First-principles data

orthorhombic FePt3Ni2 (Pmmm, orthorhombic) was studied in PBEsol, where its largest spin moment on one atom equals 3.040 μB.

rock-salt zirconium mononitride (Fm-3m, cubic) was studied in optB88-vdW, where its elastic constant C44 equals 112.3 GPa, its Poisson's ratio (Hill average) equals 0.252, its longitudinal speed of sound in a polycrystal equals 7.809 km/s, its transverse speed of sound in a polycrystal equals 4.499 km/s and its elastic Debye temperature equals 645.6 K. In the lab, ZrN (Fm-3m) shows a C44 of 138 GPa (295 K, neutron scattering), a Poisson's ratio of 0.25 and a Debye temperature of 515 K (B1, calorimetric, computed per mole of metal atoms, not per mole of all atoms, low-temperature specific heat).

Within PBE, Si2N2O (Cmc21) (at 5 GPa) is found to have a longest distance from N to its first shell of neighbours of 1.728 Å and a change in volume of -4.029 %.

Within PBEsol, trigonal Ni2CuInSb (P3m1, trigonal) is found to have an energy of formation of -0.15 eV/atom.